Calculated properties

A sheet of Sn3GeC4 was studied in HSE06 hybrid DFT, where its electron affinity (EA) equals 2.78 eV.
Within PBE+D3(BJ), CGeSi₂(112̄0) (No. 156) (3.4 Å thin film) is found to have an electron affinity (EA) of 4.35 eV.
A (010) film of CdHgZnTe3 (about 9 Å thick ({100} on the underlying tetragonal axes), with Se for the outermost Te) was studied in GGA-PBEsol, where its electron affinity (EA) equals 4.57 eV.
The (010) surface of Rb2Cs2Se3S3 (Cm) (11.9 Å film) was studied in DFT-LDA, where its electron affinity (EA) equals 3.57 eV.
Within GGA-PBE, Al₂Ga₃N₆Sc(101̄0) (No. 157) (14.6 Å thin film) is found to have an electron affinity (EA) of 3.70 eV.
Within DFT-LDA, a two-dimensional (2D) nanosheet of BrIn₂P (No. 31) (layer count 2) is found to have an electron affinity (EA) of 5.57 eV.
Within GGA-PBEsol, monoclinic HfO₂(001) (No. 14) (5.2 Å thin film) is found to have an electron affinity (EA) of 2.96 eV. When HfO2 (phase not stated) is measured, the electron affinity is 2.5 eV.
cubic Br₆Cs₂Sn(111) (18.7 Å thin film) was studied in vdW-DF-cx, where its electron affinity (EA) equals 4.61 eV.
Within HSE06@PBE, a two-dimensional (2D) nanosheet of ordered GeS₀.₅Se₀.₅ (No. 11) (1-layer) is found to have an electron affinity (EA) of 3.10 eV.
ordered Ba₀.₅Sr₀.₅ZnOS(010) (No. 38) (7.7 Å thin film) was studied in GGA-PBEsol, where its electron affinity (EA) equals 2.68 eV.
A sheet of Sn2Pt2S4TeSe3 was studied in GGA-PBEsol (remark: doubtful), where its electron affinity (EA) equals 4.80 eV.
Within GGA-PBEsol, cubic OSZr(001) (11.4 Å thin film) is found to have an electron affinity (EA) of 2.86 eV.
Within GGA-PBE, AlAs₃In₂(100) (No. 119) (4.3 Å thin film) is found to have an electron affinity (EA) of 3.62 eV.
CdHg₂S₃(112̄0) (No. 156) (6.3 Å thin film) was studied in DFT-LDA, where its electron affinity (EA) equals 4.91 eV.
Within HSE06@PBE, the (110) facet of orthorhombic tridymite (O₂Si) (No. 20) (4.4 Å thin film) is found to have an electron affinity (EA) of 2.50 eV. Experiment gives O2Si (amorphous) an electron affinity of 0.9 eV (300 K, approximate).
Within DFT-LDA, a (11-20) film of SrPbCl4 (about 8 Å thick ({110} on the underlying cubic axes), with Hg for the outermost Pb) is found to have an electron affinity (EA) of 4.03 eV.
Within HSE06@PBE, a two-dimensional (2D) nanosheet of α-GeSe (No. 62) (layer count 3) is found to have an electron affinity (EA) of 3.42 eV. Measurements on GeSe (Pnma) find an electron affinity of 4.27 eV (ionisation energy less the band gap).
A sheet of SnGeS2Se2 (Pm) (2 layers) was studied in PBE+D3(BJ) (remark: doubtful), where its electron affinity (EA) equals 5.42 eV.
A two-dimensional (2D) nanosheet of alpha-GeS (layer count 4) was studied in r2SCAN meta-GGA, where its electron affinity (EA) equals 3.57 eV. When GeS (Pnma) is measured, the electron affinity is 4.11 eV (photoemission ionisation energy minus band gap).
The (11-20) surface of Tl2VCS (P-6m2) (3.4 Å film) was studied in r2SCAN+rVV10, where its electron affinity (EA) equals 3.08 eV.
A two-dimensional (2D) nanosheet of ordered MoS₁.₅Se₀.₅ (No. 12) (1-layer) was studied in r2SCAN+D3(BJ) (remark: doubtful), where its electron affinity (EA) equals 4.03 eV.
Within DFT-LDA, m-O₂Zr(010) (10.4 Å thin film) is found to have an electron affinity (EA) of 1.80 eV. In the lab, O2Zr (phase not stated) shows an electron affinity of 2.4 eV.
The (110) surface of diamond cubic Si (Fd-3m) (9.6 Å film, hydrogen-capped) was studied in HSE06@PBE, where its electron affinity (EA) equals 3.38 eV.
The (001) surface of rock-salt YN (Fm-3m) (9.8 Å film) was studied in DFT-LDA, where its electron affinity (EA) equals 3.33 eV.
The (11-20) surface of CdZnTe2 (P3m1) (13.3 Å film) was studied in r2SCAN meta-GGA, where its electron affinity (EA) equals 3.56 eV.
A two-dimensional (2D) nanosheet of SSeZr (No. 164) (layer count 4) was studied in r2SCAN meta-GGA, where its electron affinity (EA) equals 5.30 eV.
AgAsBiI(112̄0) (No. 156) (4.3 Å thin film) was studied in GGA-PBE, where its electron affinity (EA) equals 3.72 eV.
Within WC, rock-salt BaSe(001) (9.9 Å thin film) is found to have an electron affinity (EA) of 2.38 eV. In the lab, BaSe (cubic, Fm-3m) shows an electron affinity of 0.95 eV (298 K).
Al₂As₂BSb(100) (No. 44) (5.8 Å thin film) was studied in PBE+D3(BJ), where its electron affinity (EA) equals 5.05 eV.
2H-CSi(101̄0) (13.3-Å-thick slab passivated with hydrogen) was studied in SCAN, where its electron affinity (EA) equals 2.17 eV.
Within PBE+D3(BJ), a two-dimensional (2D) nanosheet of ordered AlSe₀.₅S₀.₅ (No. 160) (layer count 4) (remark: doubtful) is found to have an electron affinity (EA) of 4.07 eV.
ordered Sc₀.₅Ga₀.₅N(112̄0) (No. 156) (6.8 Å thin film) was studied in GGA-PBEsol, where its electron affinity (EA) equals 2.23 eV.